Simulation summary

At the DFT (r2SCAN) level, NbRhPdCu intermetallic (I-4m2) shows a mean Bader charge (Nb) of 1.43 e, a mean Bader charge (Rh) of -0.70 e, a mean Bader charge (Pd) of -0.64 e and a mean Bader charge (Cu) of -0.09 e.
At the DFT (r2SCAN) level, the yttrium manganese carbide Y2Mn17C2 (P1) shows a formation energy of -0.07 eV per atom.
At the r2SCAN+U shifted to the HSE06 gap level, Na3CoIn3O8 (R-3m) shows a refractive index at 589 nm (across c) of 2.17 and a refractive index at 589 nm (along c) of 1.95.
At the DFT (r2SCAN) level, CaNiBN (P4/nmm) shows a mean Bader basin volume (Ca) of 11.6 Å³, a mean Bader basin volume (Ni) of 12.5 Å³, a mean Bader basin volume (B) of 6.2 Å³ and a mean Bader basin volume (N) of 16.3 Å³.
According to DFT (r2SCAN), EuCo9Si2 (I41/amd) has an electrons per atom (filled shells, Eu 5d) of 2.3, a band centre from the Fermi level (filled shells, Eu 5d) of -2.99 eV, an electrons per atom (filled shells, Eu 4f) of 6.7, a band centre from the Fermi level (filled shells, Eu 4f) of -0.45 eV, an electrons per atom (filled shells, Co 3d) of 7.8 and a band centre from the Fermi level (filled shells, Co 3d) of -2.54 eV.
At the r2SCAN+rVV10 level, PtHBr (Ama2) shows a mean Bader charge (Pt) of 0.24 e, a mean Bader charge (H) of 0.01 e and a mean Bader charge (Br) of -0.25 e.
According to DFT (r2SCAN), La11Ni4Ge6 (C2/m) has a plasma frequency of 1.26 eV, a rms Fermi velocity of 1.74 ×10⁵ m/s, a resistivity times mean free path of 60.3 ×10⁻¹⁶ Ω m², a lowest plasma frequency of 0.82 eV, a highest plasma frequency of 1.55 eV and a resistivity times mean free path along best axis of 45.6 ×10⁻¹⁶ Ω m².
According to DFT (r2SCAN), Ba2Ag4In5 intermetallic (Fmmm) has an elastic constant (C44) of 33.7 GPa, an elastic constant (C55) of 25.7 GPa and an elastic constant (C66) of 20.8 GPa.
At the DFT (r2SCAN) level, Ca2NbO3N (Cmc2_1) shows a volume of 14.1 Å³ per atom.
At the r2SCAN+rVV10 level, C4H10N12O2 (Cc) shows a volume of 9.0 Å³ per atom. In the lab, it shows a volume of 9.52 Å³/atom (296 K, diffraction).
According to r2SCAN+rVV10, the barium yttrium telluride Ba3Y4Te8 (C2/m) has a plasma frequency of 2.79 eV, a rms Fermi velocity of 6.07 ×10⁵ m/s, a resistivity times mean free path of 38.7 ×10⁻¹⁶ Ω m², a lowest plasma frequency of 2.64 eV, a highest plasma frequency of 2.94 eV and a resistivity times mean free path along best axis of 34.5 ×10⁻¹⁶ Ω m².
According to DFT (r2SCAN), TaNi6Ga intermetallic (P-6m2) has a mean Bader charge (Ta) of 1.30 e, a mean Bader charge (Ni) of -0.30 e and a mean Bader charge (Ga) of 0.52 e.
According to DFT (r2SCAN), the potassium rhenium fluoride K2ReF7 (C2/c) has an electron density of states mass of 29 m_e, an effective density of conduction states at 300 K of 3.9e+21 per cm³, a distance to the next conduction band of its spin of 0.08 eV, a hole density of states mass of 30 m_e, an effective density of valence states at 300 K of 4.2e+21 per cm³ and a distance to the next valence band of its spin of 0.10 eV.
According to r2SCAN+rVV10, the strontium bismuth gallium telluride Sr2BiGaTe5 (Cmc2_1) has an elastic constant (C44) of 14.6 GPa, an elastic constant (C55) of 32.5 GPa and an elastic constant (C66) of 19.0 GPa.
According to r2SCAN+rVV10 shifted to the HSE06 gap, the lithium calcium neptunium selenide LiCa2NpSe4 (P2/m) has a refractive index at long wavelengths of 2.51, an electronic permittivity of 6.32, a refractive index at 589 nm of 2.54, a birefringence at long wavelengths of 0.382, a birefringence at 589 nm of 0.245 and an onset of direct absorption at 1 per μm of 1.19 eV.
According to r2SCAN+U, the barium copper mercury oxide Ba3Cu2HgO6 (P4/mmm) has a sizes of spin moments (with spin-orbit coupling, Cu) of 0.55 μB.
According to DFT (r2SCAN), BaAuH2 (P21/c) has an electron density of states mass of 2.6 m_e, an effective density of conduction states at 300 K of 1e+20 per cm³, a distance to the next conduction band of 0.00 eV, a hole mass of 0.62 m_e, a hole density of states mass of 0.72 m_e and an effective density of valence states at 300 K of 1.5e+19 per cm³.
At the DFT (r2SCAN) level, YMgPd intermetallic (P-62m) (remark: metallic, and in good metals electrons carry most of the heat) shows an electronic thermal conductivity by Wiedemann Franz at 300 K of 13 W/(m K), a bulk over shear modulus of 4.18, a longitudinal sound speed of 4.22 km/s, a transverse sound speed of 1.80 km/s, a mean sound speed of 2.03 km/s, a Debye temperature of 217 K and a minimum lattice thermal conductivity of 0.56 W/(m K).
According to DFT (r2SCAN), the tantalum tin antimonide TaSnSb (Fddd) has a calculated band gap of 0.00 eV.
According to DFT (r2SCAN), the palladium boride Pd4B (I4_1/amd) has an interband ε2 (0.5 eV) of 45, an interband ε2 (0.75 eV) of 36, an interband ε2 (1 eV) of 34, an interband ε2 (1.25 eV) of 30, an interband ε2 (1.5 eV) of 24 and an interband ε2 (2 eV) of 18.
According to DFT (r2SCAN), PrTl3 intermetallic (Pm-3m) has a volume of 28.0 Å³ per atom. When it is measured, the volume is 26.83 Å³/atom (diffraction).
According to r2SCAN+rVV10, olivine-type Li2ZnI4 has a formation energy of -1.07 eV per atom.
According to DFT (r2SCAN), Y6Ge2Se3S (C2/m) has a quadrupole coupling size (S) of 2.07 MHz and a highest NQR line (S) of 1.03 MHz.
At the r2SCAN+rVV10 level, the strontium tin arsenide Sr3Sn2As4 (C2/c) shows an elastic constant (C11) of 81.0 GPa, an elastic constant (C12) of 35.1 GPa, an elastic constant (C13) of 18.2 GPa, an elastic constant (C22) of 76.7 GPa, an elastic constant (C23) of 15.2 GPa and an elastic constant (C33) of 90.8 GPa.